Relaxed structures from a DFT study of Li on Si's site in Si2CN4 (Aea2)

They can include metastable forms and reference structures, such as a clean host or a free molecule. Learned potentials proposed many of the starting structures, and made any amorphous part.

A periodic cell (C12LiN48Si23, charge +3), relaxed in HSE06 with forces of up to 0.12 eV/Å left:
84
Lattice="10.9346 0 0 5.4673 -6.963 -7.2743 5.4673 6.963 -7.2743" pbc="T T T"
C 16.456 -0.022 -14.232
N 13.534 1.083 -12.008
N 19.482 -1.047 -11.767
C 19.176 0.117 -11.841
N 18.873 1.271 -11.844
C 13.793 -0.024 -11.685
N 14.098 -1.203 -11.357
N 11.571 2.961 -11.243
Si 15.259 -2.079 -10.121
Si 13.152 -4.122 -9.685
N 10.958 -1.244 -9.654
Si 16.871 2.977 -9.698
Si 10.486 -2.826 -9.628
Si 8.715 4.117 -9.624
Si 14.121 4.171 -9.642
N 16.374 -1.066 -9.453
C 16.419 0.159 -9.483
N 16.446 1.339 -9.472
Si 11.441 2.725 -9.539
C 11.019 -0.062 -9.433
N 11.114 1.102 -9.192
N 14.345 -3.012 -8.99
N 11.653 -3.844 -8.899
N 8.947 -3.267 -8.948
N 7.448 3.19 -8.927
N 12.96 3.156 -8.864
N 10.216 3.732 -8.879
N 15.666 3.93 -8.934
N 16.711 -6.094 -7.946
C 5.623 6.803 -7.387
Si 8.688 -2.835 -7.333
Si 14.292 -2.737 -7.285
Si 7.568 2.78 -7.263
Si 11.5 -4.173 -7.217
N 8.39 -1.196 -7.178
Si 13.111 2.829 -7.177
Si 10.355 4.143 -7.212
Si 15.872 4.236 -7.225
N 6.102 -3.325 -7.074
C 8.203 -0.01 -7.113
N 8.032 1.173 -7.01
N 11.274 -5.817 -6.933
N 14.203 -1.103 -6.924
C 13.851 0.055 -6.913
N 13.53 1.205 -6.859
N 10.712 5.772 -6.927
N 5.504 5.72 -6.757
N 13.042 -3.67 -6.513
N 7.253 -3.576 -6.46
N 10.153 -3.281 -6.504
N 6.033 3.057 -6.503
N 11.551 3.136 -6.458
N 8.765 3.829 -6.54
N 14.306 3.89 -6.52
N 4.993 -3.204 -6.435
Si 10.304 -2.777 -4.86
Si 8.609 4.098 -4.898
Si 14.109 4.315 -4.899
Si 7.581 -4.181 -4.775
Si 13.11 -4.049 -4.823
Si 5.908 2.68 -4.843
Si 11.407 2.839 -4.764
Si 4.991 -2.907 -4.653
N 10.55 -1.087 -4.742
C 10.818 0.061 -4.554
N 5.55 -1.343 -4.488
C 5.619 -0.144 -4.527
N 5.722 1.046 -4.507
N 11.055 1.227 -4.279
N 11.596 -3.624 -4.098
N 8.815 -3.224 -4.059
N 7.371 3.237 -4.078
N 12.92 3.309 -4.115
N 10.132 3.808 -4.122
N 3.426 -3.152 -4.048
N 4.536 3.472 -3.95
Si 3.074 2.68 -2.984
N 3.044 1.072 -2.737
C 2.981 -0.077 -2.388
N 8.196 -1.141 -2.215
C 8.209 0.05 -2.228
N 8.304 1.27 -2.22
Li 10.412 1.482 -2.203
N 2.916 -1.214 -2.042

A periodic cell (C12LiN48Si23, charge +2, net moment 1 μB), relaxed in HSE06 with forces of up to 0.18 eV/Å left:
84
Lattice="10.9346 0 0 5.4673 -6.963 -7.2743 5.4673 6.963 -7.2743" pbc="T T T"
C 16.443 -0.008 -14.243
N 13.529 1.074 -11.944
N 19.477 -1.054 -11.778
C 19.165 0.109 -11.843
N 18.852 1.259 -11.838
C 13.791 -0.032 -11.64
N 14.1 -1.22 -11.326
N 11.585 2.995 -11.265
Si 15.259 -2.091 -10.101
Si 13.149 -4.12 -9.677
N 10.954 -1.226 -9.667
Si 16.883 2.978 -9.695
Si 14.131 4.16 -9.651
Si 10.481 -2.81 -9.62
Si 11.449 2.753 -9.573
Si 8.727 4.115 -9.64
N 16.377 -1.066 -9.452
C 11.017 -0.042 -9.457
C 16.43 0.157 -9.475
N 16.473 1.336 -9.458
N 11.114 1.125 -9.231
N 14.369 -3.053 -8.977
N 11.654 -3.822 -8.893
N 8.951 -3.256 -8.935
N 7.458 3.199 -8.922
N 12.958 3.168 -8.864
N 10.22 3.734 -8.877
N 15.669 3.911 -8.923
C 5.637 6.731 -7.443
Si 8.656 -2.839 -7.302
Si 14.336 -2.776 -7.255
Si 7.575 2.784 -7.256
Si 11.494 -4.147 -7.209
N 6.098 -3.4 -7.188
N 8.432 -1.167 -7.227
Si 13.098 2.821 -7.18
Si 10.351 4.152 -7.212
Si 15.875 4.211 -7.214
C 8.235 0.009 -7.125
N 14.106 -1.118 -6.993
N 8.068 1.193 -6.989
N 11.242 -5.8 -6.95
C 13.795 0.043 -6.945
N 13.502 1.205 -6.857
N 10.718 5.781 -6.933
N 5.517 5.691 -6.738
N 13.029 -3.673 -6.509
N 7.301 -3.59 -6.457
N 10.16 -3.254 -6.5
N 6.035 3.035 -6.493
N 11.545 3.148 -6.452
N 8.762 3.848 -6.536
N 14.305 3.87 -6.52
N 4.933 -3.231 -6.444
Si 10.308 -2.776 -4.851
Si 8.614 4.107 -4.888
Si 14.116 4.305 -4.899
Si 7.581 -4.169 -4.831
Si 13.115 -4.051 -4.827
Si 5.913 2.672 -4.826
Si 11.409 2.839 -4.759
Si 4.989 -2.91 -4.735
N 10.555 -1.085 -4.704
C 5.598 -0.137 -4.486
C 10.819 0.066 -4.524
N 5.728 1.056 -4.459
N 5.495 -1.327 -4.439
N 11.054 1.236 -4.271
N 11.605 -3.622 -4.092
N 3.433 -3.166 -4.054
N 8.828 -3.243 -4.055
N 7.376 3.244 -4.072
N 12.923 3.309 -4.111
N 10.137 3.805 -4.116
N 4.533 3.476 -3.942
Si 3.068 2.691 -2.962
N 3.05 1.081 -2.721
C 2.985 -0.073 -2.387
N 8.221 -1.145 -2.217
C 8.224 0.046 -2.225
N 8.291 1.267 -2.207
N 2.926 -1.215 -2.056
Li 10.387 1.68 -2.111
N 11.257 0.744 -0.807

A periodic cell (C12LiN48Si23, charge +1), relaxed in HSE06 with forces of up to 0.23 eV/Å left:
84
Lattice="10.9346 0 0 5.4673 -6.963 -7.2743 5.4673 6.963 -7.2743" pbc="T T T"
C 16.396 -0.075 -14.343
C 10.595 0.075 -13.965
N 13.676 1.194 -12.33
C 13.683 -0.003 -12.136
N 13.707 -1.177 -11.932
N 18.747 1.154 -11.887
C 19.104 0.006 -11.839
N 19.422 -1.146 -11.727
N 11.735 2.986 -11.199
Si 8.819 4.112 -9.776
Si 7.559 -4.194 -9.707
Si 13.171 -4.189 -9.736
Si 10.387 -2.908 -9.691
Si 15.931 -2.736 -9.702
Si 16.936 2.923 -9.704
Si 14.225 4.157 -9.625
C 16.347 0.109 -9.484
N 16.482 1.305 -9.494
Si 11.543 2.683 -9.541
N 10.776 -1.294 -9.37
N 16.186 -1.079 -9.423
C 11.016 -0.12 -9.335
N 11.287 1.045 -9.228
N 17.006 -3.828 -9.088
N 14.322 -3.1 -8.983
N 7.546 3.23 -8.996
N 11.669 -3.81 -8.909
N 8.865 -3.29 -8.943
N 13.05 3.158 -8.853
N 10.269 3.661 -8.937
N 15.759 3.921 -8.915
Li 15.81 -5.128 -8.322
Si 13.613 -2.635 -7.555
Si 8.708 -2.736 -7.35
Si 11.363 -4.24 -7.257
Si 7.652 2.87 -7.316
Si 10.406 4.077 -7.275
Si 13.191 2.9 -7.171
Si 15.925 4.311 -7.219
N 8.476 -1.114 -7.138
C 8.216 0.06 -7.133
N 7.972 1.222 -7.083
N 10.801 5.706 -7.082
N 11.062 -5.846 -7.015
N 13.798 -1.144 -6.948
C 13.71 0.077 -6.949
N 13.628 1.249 -6.886
N 5.471 5.855 -6.894
N 15.793 -5.744 -6.51
N 12.891 -3.758 -6.541
N 10.12 -3.277 -6.504
N 6.152 3.196 -6.539
N 11.631 3.153 -6.496
N 8.888 3.77 -6.534
N 14.386 3.897 -6.489
N 6.107 -2.927 -6.368
N 7.267 -3.351 -6.274
Si 13.159 -4.152 -4.865
Si 10.397 -2.783 -4.853
Si 6.009 2.781 -4.883
Si 8.715 4.159 -4.872
N 10.655 -1.124 -4.763
Si 11.45 2.867 -4.797
Si 14.226 4.176 -4.804
Si 7.746 -4.215 -4.717
Si 5.194 -2.937 -4.725
C 10.844 0.06 -4.664
C 5.588 -0.081 -4.616
N 5.708 1.109 -4.649
N 5.469 -1.282 -4.539
N 11.013 1.239 -4.534
N 3.577 -3.289 -4.21
N 11.683 -3.645 -4.103
N 7.522 3.146 -4.114
N 13.007 3.173 -4.13
N 4.793 3.7 -4.077
N 10.232 3.905 -4.129
N 8.938 -3.217 -4.017
N 3.1 -1.199 -2.36
C 2.773 -0.039 -2.293
N 8.263 -1.173 -2.204
C 8.265 0.016 -2.181
N 2.469 1.114 -2.198
N 8.307 1.231 -2.103

A periodic cell (C12LiN48Si23, charge -1), relaxed in HSE06 with forces of up to 0.15 eV/Å left:
84
Lattice="10.9346 0 0 5.4673 -6.963 -7.2743 5.4673 6.963 -7.2743" pbc="T T T"
C 16.423 0.03 -14.293
N 19.145 1.233 -11.976
C 19.145 0.04 -11.886
N 14.001 -1.159 -11.813
N 19.149 -1.157 -11.752
C 13.657 0 -11.787
N 13.319 1.146 -11.708
N 10.219 -3.061 -11.316
N 17.087 3.034 -11.327
Si 7.769 -4.348 -9.691
Si 13.083 -4.146 -9.667
Si 16.925 2.614 -9.653
Si 11.473 2.863 -9.67
Si 14.238 4.125 -9.689
Si 15.889 -3.092 -9.62
Si 10.329 -2.769 -9.62
Si 8.692 4.047 -9.592
C 16.559 -0.297 -9.408
C 10.886 0.043 -9.392
N 16.609 0.913 -9.448
N 11.153 1.211 -9.407
N 16.524 -1.511 -9.335
N 10.61 -1.125 -9.33
N 17.017 -4.436 -9.077
N 11.592 -3.718 -8.907
N 14.363 -3.284 -8.878
N 8.818 -3.231 -8.892
N 7.5 3.011 -8.884
N 12.975 3.262 -8.903
N 15.734 3.669 -8.923
N 10.23 3.754 -8.871
N 16.423 -5.583 -8.48
N 16.326 6.094 -7.527
N 13.598 -1.061 -7.336
Si 15.934 4.364 -7.348
Si 11.464 -4.089 -7.227
Si 8.67 -2.883 -7.182
Si 14.181 -2.691 -7.227
C 13.639 0.124 -7.158
Si 7.649 2.804 -7.177
Si 13.218 2.93 -7.237
Si 10.422 4.157 -7.216
Li 5.861 -4.12 -7.056
N 11.157 -5.751 -6.99
N 8.339 -1.187 -7.004
N 13.676 1.32 -6.961
N 10.76 5.806 -7.005
C 8.101 -0.018 -6.928
N 7.857 1.165 -6.807
N 7.587 -3.886 -6.461
N 12.952 -3.672 -6.471
N 10.258 -3.137 -6.486
N 11.689 3.237 -6.469
N 6.181 3.437 -6.474
N 8.92 3.749 -6.462
N 14.412 4.004 -6.522
N 15.604 -2.844 -6.406
Si 7.619 -4.143 -4.838
Si 13.168 -4.108 -4.826
Si 10.421 -2.898 -4.793
Si 4.886 -2.668 -4.78
Si 11.507 2.753 -4.827
Si 5.958 2.95 -4.829
Si 8.761 4.147 -4.787
Si 14.175 4.221 -4.808
N 11.206 1.089 -4.693
N 5.526 1.321 -4.691
C 11.022 -0.095 -4.602
N 10.851 -1.276 -4.463
C 5.375 0.138 -4.515
N 5.211 -1.033 -4.294
N 6.128 -3.678 -4.051
N 8.909 -3.254 -4.053
N 13.014 3.146 -4.06
N 7.478 3.246 -4.057
N 3.386 -3.143 -3.992
N 10.242 3.637 -4.043
N 2.915 1.049 -2.317
N 8.51 -1.169 -2.189
C 8.176 -0.016 -2.228
N 7.842 1.138 -2.231
C 2.847 -0.139 -2.143
N 2.779 -1.315 -1.923
C 11.007 0.229 -0.778

A periodic cell (C12LiN48Si23, charge -3), relaxed in HSE06 with forces of up to 0.11 eV/Å left:
84
Lattice="10.9346 0 0 5.4673 -6.963 -7.2743 5.4673 6.963 -7.2743" pbc="T T T"
C 16.393 0.045 -14.354
C 10.689 -0.106 -14.077
N 19.383 -1.184 -11.913
N 13.861 -1.13 -11.913
C 19.133 -0.011 -11.91
C 13.652 0.053 -11.827
N 18.841 1.15 -11.836
N 13.453 1.224 -11.675
Si 7.671 -4.184 -9.729
Si 13.176 -4.107 -9.701
Si 15.951 -2.926 -9.678
Si 10.404 -2.819 -9.714
Si 16.936 2.767 -9.706
Si 11.478 2.86 -9.73
Si 8.712 4.112 -9.679
Si 14.244 4.156 -9.686
N 10.726 -1.155 -9.536
N 16.312 -1.247 -9.456
C 16.43 -0.061 -9.483
C 10.93 0.027 -9.519
N 16.541 1.142 -9.469
N 11.125 1.211 -9.455
N 17.094 -3.967 -9.136
N 11.66 -3.731 -8.954
N 8.917 -3.219 -8.965
N 14.392 -3.183 -8.952
N 12.982 3.227 -8.951
N 7.521 3.102 -8.943
N 15.739 3.737 -8.946
N 10.242 3.778 -8.938
Si 11.501 -4.086 -7.274
Si 8.714 -2.91 -7.265
Si 14.219 -2.736 -7.273
N 13.462 -1.166 -7.31
Si 7.701 2.766 -7.264
Si 13.154 2.849 -7.28
Si 15.951 4.147 -7.273
Si 10.406 4.169 -7.278
Li 5.847 -4.286 -7.223
C 13.493 0.023 -7.176
N 11.092 -5.732 -7.062
N 8.368 -1.222 -7.095
C 8.261 -0.035 -7.065
N 10.761 5.817 -7.057
N 8.178 1.169 -6.989
N 13.503 1.219 -7.009
N 5.559 5.659 -6.96
N 15.9 -5.936 -6.617
N 14.402 3.786 -6.558
N 7.638 -3.881 -6.505
N 13.013 -3.776 -6.522
N 10.309 -3.103 -6.539
N 15.654 -2.764 -6.481
N 6.173 3.06 -6.537
N 11.645 3.239 -6.527
N 8.89 3.803 -6.537
Si 13.147 -4.154 -4.855
Si 7.659 -4.105 -4.885
Si 4.899 -2.736 -4.854
Si 14.254 4.135 -4.889
Si 8.756 4.2 -4.861
Si 10.415 -2.798 -4.848
Si 6.048 2.798 -4.85
Si 11.496 2.862 -4.841
N 11.096 1.213 -4.681
N 10.804 -1.165 -4.556
C 10.953 0.025 -4.638
N 5.752 1.168 -4.545
C 5.458 0.01 -4.416
N 5.177 -1.138 -4.223
N 13.051 3.164 -4.166
N 11.628 -3.78 -4.1
N 6.157 -3.696 -4.104
N 3.42 -3.237 -4.057
N 8.91 -3.149 -4.081
N 7.546 3.225 -4.104
N 4.819 3.76 -4.117
N 10.263 3.831 -4.134
N 2.755 1.143 -2.354
C 2.771 -0.047 -2.243
C 8.244 0.018 -2.185
N 7.998 1.189 -2.239
N 2.801 -1.247 -2.103
N 8.47 -1.159 -2.1

A periodic cell (C12LiN48Si23, charge -2, net moment 1 μB), relaxed in HSE06 with forces of up to 0.12 eV/Å left:
84
Lattice="10.9346 0 0 5.4673 -6.963 -7.2743 5.4673 6.963 -7.2743" pbc="T T T"
C 16.39 0.047 -14.34
C 10.74 -0.165 -14.227
N 19.393 -1.168 -11.929
N 13.811 -1.15 -11.936
C 19.147 0.007 -11.918
N 18.9 1.176 -11.863
C 13.633 0.037 -11.827
N 13.437 1.208 -11.669
Si 7.67 -4.19 -9.723
Si 13.175 -4.105 -9.686
Si 15.95 -2.934 -9.676
Si 10.4 -2.808 -9.697
Si 16.952 2.739 -9.724
Si 11.466 2.86 -9.722
Si 8.706 4.123 -9.671
Si 14.226 4.158 -9.697
N 10.724 -1.15 -9.509
C 16.448 -0.078 -9.478
C 10.926 0.032 -9.491
N 16.553 1.127 -9.47
N 16.338 -1.264 -9.444
N 11.12 1.217 -9.431
N 17.084 -3.991 -9.138
N 11.653 -3.737 -8.952
N 8.909 -3.216 -8.961
N 15.729 3.7 -8.957
N 14.389 -3.172 -8.947
N 7.516 3.1 -8.935
N 12.973 3.239 -8.948
N 10.236 3.788 -8.933
Si 11.496 -4.087 -7.269
Si 8.713 -2.913 -7.258
Si 14.216 -2.721 -7.27
N 13.489 -1.142 -7.285
Si 7.712 2.758 -7.262
Si 13.14 2.854 -7.28
Si 15.914 4.014 -7.299
Si 10.403 4.177 -7.273
Li 5.896 -4.173 -7.234
C 13.525 0.046 -7.162
N 5.591 5.641 -7.213
N 8.345 -1.23 -7.076
N 11.103 -5.732 -7.043
C 8.226 -0.046 -7.046
N 8.122 1.157 -6.967
N 13.548 1.245 -7.005
N 10.747 5.821 -7.043
N 15.95 -5.981 -6.733
N 14.395 3.811 -6.551
N 7.65 -3.899 -6.495
N 13.01 -3.761 -6.527
N 10.308 -3.098 -6.538
N 15.645 -2.795 -6.467
N 6.186 3.106 -6.503
N 11.643 3.244 -6.524
N 8.891 3.791 -6.533
Si 7.66 -4.114 -4.877
Si 13.15 -4.128 -4.861
Si 10.413 -2.795 -4.85
Si 14.243 4.145 -4.866
Si 8.755 4.187 -4.856
Si 4.897 -2.733 -4.843
Si 6.044 2.803 -4.812
Si 11.492 2.858 -4.841
N 11.099 1.209 -4.691
C 10.953 0.022 -4.633
N 10.802 -1.168 -4.534
N 5.716 1.185 -4.542
C 5.452 0.019 -4.418
N 5.195 -1.135 -4.232
N 13.046 3.168 -4.161
N 11.627 -3.786 -4.105
N 6.148 -3.713 -4.102
N 8.908 -3.154 -4.081
N 7.55 3.211 -4.092
N 4.821 3.793 -4.112
N 10.26 3.828 -4.131
N 3.411 -3.214 -4.049
N 2.764 1.144 -2.346
C 2.772 -0.045 -2.231
C 8.261 0.021 -2.171
N 8.02 1.193 -2.2
N 2.785 -1.244 -2.079
N 8.507 -1.156 -2.087

A periodic cell (C12LiN48Si23, charge -2, net moment 1 μB), relaxed in HSE06 with forces of up to 0.11 eV/Å left:
84
Lattice="10.9346 0 0 5.4673 -6.963 -7.2743 5.4673 6.963 -7.2743" pbc="T T T"
C 16.381 0.047 -14.345
C 10.872 -0.167 -14.009
N 13.774 -1.152 -11.911
N 19.35 -1.174 -11.922
C 19.131 0.006 -11.931
N 18.906 1.18 -11.9
C 13.629 0.044 -11.838
N 13.463 1.222 -11.718
Si 7.66 -4.183 -9.72
Si 13.156 -4.124 -9.7
Si 15.936 -2.941 -9.675
Si 10.393 -2.799 -9.706
Si 16.949 2.735 -9.729
Si 11.464 2.865 -9.724
Si 8.706 4.127 -9.682
Si 14.225 4.143 -9.7
N 10.735 -1.148 -9.498
C 16.449 -0.091 -9.48
C 10.927 0.036 -9.5
N 16.602 1.107 -9.506
N 11.114 1.221 -9.455
N 16.296 -1.271 -9.412
N 17.07 -4.001 -9.139
N 11.638 -3.744 -8.965
N 8.898 -3.196 -8.972
N 14.373 -3.195 -8.959
N 15.713 3.665 -8.956
N 7.51 3.117 -8.941
N 12.966 3.236 -8.948
N 10.232 3.792 -8.938
Si 11.486 -4.089 -7.281
Si 8.724 -2.882 -7.271
Si 14.217 -2.756 -7.283
N 13.554 -1.156 -7.263
Si 7.7 2.784 -7.265
Si 13.122 2.848 -7.281
Si 15.889 4.03 -7.308
Si 10.396 4.178 -7.275
Li 5.935 -4.217 -7.234
C 13.534 0.032 -7.158
N 5.464 5.685 -7.242
N 11.086 -5.731 -7.052
N 8.406 -1.193 -7.099
C 8.229 -0.018 -7.052
N 8.066 1.177 -6.954
N 13.501 1.232 -7.017
N 10.746 5.821 -7.044
N 14.377 3.803 -6.553
N 7.649 -3.846 -6.501
N 12.999 -3.771 -6.538
N 10.31 -3.094 -6.546
N 15.646 -2.897 -6.489
N 6.179 3.153 -6.512
N 11.629 3.24 -6.522
N 8.881 3.81 -6.533
N 5.378 -6.018 -6.289
Si 7.662 -4.096 -4.886
Si 13.149 -4.125 -4.869
Si 4.905 -2.76 -4.867
Si 10.415 -2.793 -4.857
Si 14.227 4.146 -4.868
Si 8.741 4.193 -4.852
Si 6.024 2.818 -4.827
Si 11.479 2.86 -4.836
N 11.075 1.215 -4.669
N 10.81 -1.167 -4.556
C 10.945 0.025 -4.634
N 5.659 1.208 -4.553
C 5.429 0.028 -4.482
N 5.198 -1.135 -4.347
N 13.037 3.161 -4.16
N 11.627 -3.786 -4.11
N 6.158 -3.7 -4.098
N 3.417 -3.211 -4.06
N 8.911 -3.147 -4.086
N 7.537 3.198 -4.104
N 4.812 3.816 -4.121
N 10.25 3.84 -4.132
N 2.757 1.155 -2.324
C 2.779 -0.034 -2.233
C 8.252 0.004 -2.175
N 7.99 1.172 -2.206
N 2.809 -1.235 -2.098
N 8.518 -1.167 -2.088

A periodic cell (C12LiN48Si23, net moment 1 μB), relaxed in HSE06 with forces of up to 0.13 eV/Å left:
84
Lattice="10.9346 0 0 5.4673 -6.963 -7.2743 5.4673 6.963 -7.2743" pbc="T T T"
C 16.447 0.012 -14.294
N 19.148 1.241 -11.992
C 13.682 0.007 -11.9
C 19.147 0.049 -11.883
N 13.352 1.166 -11.933
N 14.008 -1.147 -11.839
N 19.152 -1.146 -11.731
N 10.224 -3.05 -11.311
N 17.084 3.031 -11.321
Si 7.772 -4.353 -9.707
Si 13.089 -4.144 -9.658
Si 14.239 4.139 -9.664
Si 15.9 -3.087 -9.612
Si 10.342 -2.765 -9.622
Si 16.927 2.609 -9.643
Si 11.477 2.855 -9.645
Si 8.695 4.053 -9.586
C 16.571 -0.301 -9.393
C 10.903 0.033 -9.385
N 16.622 0.908 -9.44
N 11.201 1.193 -9.431
N 16.537 -1.515 -9.308
N 10.602 -1.128 -9.292
N 17.03 -4.438 -9.066
N 11.592 -3.721 -8.901
N 14.373 -3.286 -8.873
N 8.816 -3.226 -8.892
N 7.503 3.018 -8.876
N 12.98 3.259 -8.894
N 10.23 3.739 -8.864
N 15.734 3.666 -8.92
N 16.42 -5.615 -8.546
N 16.335 6.09 -7.532
N 13.703 -1.06 -7.297
Si 15.929 4.366 -7.344
Si 11.472 -4.115 -7.229
Si 8.707 -2.797 -7.225
Si 14.201 -2.707 -7.223
Si 7.64 2.832 -7.171
Si 13.222 2.928 -7.223
Si 10.427 4.147 -7.209
C 13.693 0.127 -7.132
N 11.204 -5.772 -6.987
Li 5.778 -4.316 -7.034
N 8.337 -1.17 -6.958
N 10.759 5.795 -7.008
C 8.086 0.006 -6.902
N 13.681 1.323 -6.947
N 7.832 1.176 -6.796
N 12.938 -3.644 -6.462
N 10.206 -3.221 -6.472
N 11.686 3.222 -6.465
N 6.176 3.444 -6.465
N 8.923 3.748 -6.457
N 14.407 4.016 -6.515
N 7.522 -3.765 -6.443
N 15.623 -2.949 -6.395
Si 7.62 -4.12 -4.766
Si 13.167 -4.106 -4.822
Si 10.424 -2.904 -4.784
Si 4.88 -2.679 -4.773
Si 11.51 2.754 -4.82
Si 5.96 2.957 -4.819
Si 8.768 4.138 -4.784
Si 14.178 4.239 -4.803
N 11.207 1.092 -4.66
N 5.544 1.326 -4.66
C 11.024 -0.094 -4.621
N 10.852 -1.281 -4.539
C 5.388 0.138 -4.534
N 5.224 -1.041 -4.36
N 13.022 3.149 -4.065
N 6.131 -3.677 -4.032
N 8.907 -3.24 -4.036
N 3.384 -3.137 -3.986
N 7.479 3.263 -4.043
N 10.246 3.648 -4.036
N 2.936 1.062 -2.288
N 8.516 -1.162 -2.182
C 8.174 -0.009 -2.229
N 7.835 1.141 -2.241
C 2.869 -0.131 -2.131
N 2.807 -1.307 -1.919
C 11.016 0.213 -0.801

A periodic cell (C12LiN48Si23, charge +3), relaxed in DD-RSH-CAM with forces of up to 0.11 eV/Å left:
84
Lattice="10.9346 0 0 5.4673 -6.963 -7.2743 5.4673 6.963 -7.2743" pbc="T T T"
C 16.441 -0.013 -14.263
C 19.148 0.096 -11.88
N 13.515 1.079 -11.947
N 18.863 1.246 -11.871
N 19.429 -1.067 -11.827
C 13.777 -0.029 -11.668
N 14.086 -1.212 -11.368
N 11.607 3.03 -11.23
Si 15.231 -2.07 -10.12
Si 13.146 -4.122 -9.677
Si 16.893 2.982 -9.695
Si 10.485 -2.811 -9.617
N 10.903 -1.221 -9.627
Si 8.73 4.105 -9.625
Si 14.143 4.169 -9.632
C 11.015 -0.044 -9.455
C 16.416 0.174 -9.49
N 16.517 1.339 -9.489
Si 11.457 2.751 -9.542
N 16.311 -1.037 -9.446
N 11.157 1.116 -9.266
N 14.342 -3.019 -8.989
N 11.661 -3.81 -8.888
N 8.962 -3.271 -8.933
N 7.453 3.222 -8.91
N 10.218 3.716 -8.863
N 15.672 3.886 -8.916
N 12.96 3.188 -8.848
N 16.645 -6.148 -7.961
C 5.567 6.759 -7.404
Si 8.699 -2.826 -7.322
Si 14.289 -2.74 -7.286
Si 7.583 2.779 -7.259
Si 11.5 -4.165 -7.216
N 8.413 -1.188 -7.179
Si 13.11 2.819 -7.175
Si 10.364 4.149 -7.205
Si 15.875 4.191 -7.215
C 8.212 -0.011 -7.131
N 8.026 1.162 -7.053
N 11.248 -5.812 -6.974
N 6.112 -3.306 -7.035
N 10.701 5.788 -6.957
N 14.163 -1.113 -6.94
C 13.813 0.038 -6.946
N 13.485 1.178 -6.913
N 5.455 5.688 -6.771
N 13.049 -3.681 -6.508
N 10.161 -3.271 -6.49
N 6.062 3.059 -6.481
N 8.785 3.808 -6.53
N 14.328 3.822 -6.499
N 7.265 -3.55 -6.431
N 5.014 -3.179 -6.416
N 11.57 3.167 -6.439
Si 8.612 4.094 -4.896
Si 14.112 4.291 -4.898
Si 7.603 -4.161 -4.759
Si 13.124 -4.069 -4.823
Si 10.331 -2.774 -4.848
Si 5.919 2.688 -4.825
Si 11.408 2.848 -4.753
N 10.581 -1.086 -4.718
Si 4.993 -2.89 -4.643
C 10.825 0.063 -4.557
N 5.455 -1.302 -4.469
C 5.575 -0.118 -4.518
N 5.721 1.06 -4.511
N 11.037 1.232 -4.306
N 11.622 -3.618 -4.089
N 7.378 3.242 -4.065
N 12.934 3.287 -4.109
N 10.128 3.82 -4.111
N 3.446 -3.203 -4.035
N 8.847 -3.226 -4.044
N 4.539 3.479 -3.93
Si 3.082 2.683 -2.968
N 3.053 1.085 -2.698
C 3.01 -0.074 -2.406
N 8.256 -1.134 -2.221
C 8.222 0.048 -2.228
N 8.272 1.263 -2.221
Li 10.395 1.439 -2.22
N 2.966 -1.216 -2.112

A periodic cell (C12LiN48Si23, charge +2, net moment 1 μB), relaxed in DD-RSH-CAM with forces of up to 0.12 eV/Å left:
84
Lattice="10.9346 0 0 5.4673 -6.963 -7.2743 5.4673 6.963 -7.2743" pbc="T T T"
C 16.43 0.004 -14.27
C 19.142 0.091 -11.883
N 13.514 1.071 -11.897
N 18.844 1.238 -11.867
N 19.432 -1.07 -11.837
C 13.779 -0.034 -11.63
N 14.094 -1.225 -11.34
N 11.613 3.063 -11.251
Si 15.238 -2.086 -10.101
Si 13.149 -4.119 -9.666
Si 16.902 2.982 -9.689
Si 10.482 -2.797 -9.605
N 10.902 -1.206 -9.644
Si 11.46 2.774 -9.573
Si 8.739 4.107 -9.635
Si 14.146 4.159 -9.642
N 16.318 -1.039 -9.453
C 11.011 -0.027 -9.477
C 16.426 0.17 -9.487
N 16.535 1.335 -9.478
N 11.15 1.135 -9.297
N 14.367 -3.054 -8.971
N 11.665 -3.793 -8.881
N 8.966 -3.262 -8.918
N 7.462 3.226 -8.901
N 12.954 3.199 -8.851
N 10.222 3.722 -8.86
N 15.666 3.867 -8.908
C 16.523 6.686 -7.475
Si 8.672 -2.833 -7.287
Si 11.501 -4.141 -7.206
Si 14.337 -2.773 -7.249
N 8.452 -1.164 -7.224
Si 7.59 2.783 -7.249
Si 13.096 2.815 -7.179
Si 10.36 4.161 -7.204
Si 15.875 4.166 -7.207
N 6.106 -3.396 -7.149
C 8.239 0.004 -7.143
N 11.228 -5.795 -6.986
N 14.073 -1.121 -7.007
C 13.759 0.031 -6.975
N 8.051 1.179 -7.036
N 10.7 5.801 -6.961
N 13.454 1.183 -6.911
N 5.462 5.663 -6.763
N 13.039 -3.686 -6.499
N 10.173 -3.25 -6.486
N 6.065 3.042 -6.47
N 8.784 3.823 -6.519
N 14.323 3.811 -6.498
N 7.317 -3.563 -6.426
N 4.939 -3.201 -6.423
N 11.564 3.181 -6.434
Si 8.619 4.099 -4.881
Si 14.114 4.283 -4.895
Si 7.599 -4.146 -4.809
Si 13.13 -4.066 -4.822
Si 10.334 -2.776 -4.84
Si 5.921 2.68 -4.809
Si 4.985 -2.889 -4.724
N 10.58 -1.086 -4.685
Si 11.412 2.848 -4.749
C 5.561 -0.114 -4.481
C 10.827 0.065 -4.535
N 5.729 1.066 -4.468
N 5.411 -1.289 -4.424
N 11.043 1.237 -4.311
N 11.626 -3.625 -4.082
N 7.383 3.243 -4.058
N 12.934 3.29 -4.096
N 10.137 3.813 -4.105
N 3.451 -3.206 -4.036
N 8.855 -3.239 -4.042
N 4.537 3.49 -3.921
Si 3.082 2.691 -2.945
N 3.058 1.09 -2.696
C 3.011 -0.07 -2.405
N 8.275 -1.136 -2.222
C 8.236 0.046 -2.223
N 8.264 1.261 -2.204
N 2.97 -1.213 -2.114
Li 10.362 1.637 -2.127
N 11.21 0.685 -0.839
